Computed values

L12-ordered Fe3Pt | rev-vdW-DF2 | density of states within about 0.4 eV of the Fermi energy 1.213 states/eV per atom | spin polarisation near the Fermi level -45.04 % | maximum local spin moment 2.682 μ_B [experimental value: ordered moment 2.7 μB (for Fe)]